Computed values

(100)-oriented Sr2CuOsO6 surface (I4/m, #87), d_slab = 10.7 Å by r2SCAN → surface formation energy 0.94 J m⁻²
Cs3Ag2Cl3Br2 (I4/mmm, #139) by BEEF-vdW → hole effective mass (harmonic mean over directions) 1.021 m0
scandium(III) telluride (Sc2Te3) (P21/m, #11), (010) slab, d_slab = 6.1 Å by PBEsol → E_vac − E_VBM 5.11 eV
beta-cadmium oxalate, phosphorus dopant on a carbon site, substituted fraction x = 1/8 by PET-OMat-S+D3(BJ) (machine-learned potential) → ΔE_sub -0.55 eV
(100)-oriented LaAg2Al2 surface (I4/mmm, #139), d_slab = 6.7 Å by SOGGA → electron work function 3.66 eV
(001)-oriented Cs2Po5 surface (C2/m, #12), d_slab = 5.3 Å by vdW-DF-C09 → conduction band minimum below the vacuum level 2.50 eV
Ti9Sc2Al25 (Cm, #8), dopants close together by HSE12s → density of states within about 0.4 eV of the Fermi energy 0.428 states/eV per atom
Pt2Al (Pnma, #62) by HSE06 → density of states within about 0.4 eV of the Fermi energy 0.278 states/eV per atom, modulus of rigidity (Hill average) 70.40 GPa, isotropic Young's modulus in the Voigt–Reuss–Hill (VRH) scheme 191.2 GPa, isotropic Poisson ratio (VRH) 0.358, polycrystalline P-wave velocity 4.473 km/s, transverse sound velocity v_t of the polycrystalline aggregate 2.104 km/s
(0001)-oriented Pt7Pd2 surface (P-31m, #162), d_slab = 20.3 Å by HISS → electron work function 6.00 eV
LaHCl2 (R3m, #160) by rVV10 → elastic stiffness coefficient c33 27.87 GPa, elastic stiffness coefficient c44 8.92 GPa, isotropic Poisson ratio (VRH) 0.250
Sc2InAlN4 (P4/mmm, #123), neutral indium vacancy, supercell of 32 atoms by r2SCAN (remark: doubtful: the moment doesn't fit the electron count, so bands are partly filled on this k-mesh) → calculated largest E_g near the Fermi energy 0.834 eV, calculated E_LUMO − E_HOMO 0.000 eV
Sc3In3Ga2N8 (C2/m, #12) by DD-r2SCANH → calculated largest E_g near the Fermi energy 2.587 eV, calculated E_LUMO − E_HOMO 2.587 eV
Pt2Cu (R-3m), (10-11) surface, 11.6 Å film by PBEsol → surface formation energy 1.79 J m⁻²
NaTaN2 (I-42d, #122), silicon dopant on a nitrogen site, substituted fraction x = 1/16 by r2SCAN+D3(BJ) → net magnetic moment of the simulation cell (spin only) 1 μB, largest atomic spin magnetic moment 0.314 μB
Ti5TaCo6 (Cmmm), (010) surface, 12.5 Å film by r2SCAN+rVV10 (remark: doubtful: it includes the strain energy of another functional's geometry) → surface formation energy 2.58 J m⁻²
(110)-oriented pyrite-type lead(IV) oxide surface, d_slab = 7.6 Å by WC → calculated lowest direct band-gap energy E_dir 0.224 eV
Heusler ErPd2In by PBEsol → volume 18.6 Å^3/atom [experiment: volume = 18.63 Å³/atom (diffraction)]
Sc4CoCu3 (P4/mmm), (110) surface, 4.5 Å film by HSE06 → density of states within about 0.2 eV of the Fermi energy 0.483 states/eV per atom, largest atomic spin magnetic moment 1.616 μB
Si2CN4 (Pc), Ge substituting for N (3-fold site), 1 in 16 by AM05 → net magnetic moment of the simulation cell (spin only) 1 μB, largest atomic spin magnetic moment 0.354 μB
La2AgAl7 (P4mm, #99), neutral aluminum vacancy (site 4 of 5), supercell of 40 atoms by r2SCAN → density of states within about 0.4 eV of the Fermi energy 0.319 states/eV per atom
ScTi2Zn6 (P6/mmm, #191) by r2SCAN+rVV10 → E_form -0.27 eV/atom
InSb5Se4Te5 (Cm, #8), isolated sheet, 1L by rVV10 (remark: doubtful) → E_vac − E_VBM 5.18 eV
(0001)-oriented Mg4Au2Sn surface (R-3m, #166), d_slab = 7.7 Å by HSE06 → electron work function 3.30 eV
BaAg2Sb2 (Cmme, #67) by rMS-RPBEl → density of states within about 0.4 eV of the Fermi energy 0.316 states/eV per atom
Sc3SeS2 (Immm, #71) by PBEsol (remark: without LO-TO splitting) → maximum zone-center phonon frequency (no LO-TO splitting) 337 cm⁻¹
TiMn2Sb (Fm-3m) by PBEsol → lowest zone-centre optic mode frequency (negative when imaginary) 228.0 cm⁻¹
TaNbCo4 (P-6m2, #187), neutral niobium vacancy, supercell of 36 atoms by r2SCAN → density of states within about 0.4 eV of the Fermi energy 1.123 states/eV per atom, spin polarization P close to the Fermi level -20.51 %, net magnetic moment of the simulation cell (spin only) 41.05 μB, largest atomic spin magnetic moment 1.770 μB
AgAsO2 (C2, #5) by r2SCAN → average distance between Ag and its 4 nearest neighbours 2.440 Å
mercury oxide (HgO) (C2/c, #15), zinc dopant on a mercury site, substituted fraction x = 1/18 by HSE06+D3(BJ) → calculated largest E_g near the Fermi energy 2.455 eV, calculated E_LUMO − E_HOMO 2.455 eV [experiment: undoped HgO (Pnma): band gap = 2.19 eV (powder, photoconductivity)]
(001)-oriented Mo2IrNiGe2 surface (P-4m2, #115), d_slab = 18.9 Å by r2SCAN → surface formation energy 1.41 J m⁻²
Co3RuCu2Al6 (I4mm) by PBEsol → E_form -0.51 eV/atom
(110)-oriented CoPt4Ni surface (P4/mmm, #123), d_slab = 7.7 Å by r2SCAN+rVV10 → magnetization M 0.76 μB/atom